## pyrite-type osmium ditelluride
revPBE results
theoretical band gap: 0.00 eV

## InSb2Se4Br (C2/m), structure relaxed with r2SCAN+rVV10
G₀W₀@r2SCAN results
theoretical band gap: 1.70 eV
experiment: band gap = 1.35 eV (UV-vis diffuse reflectance)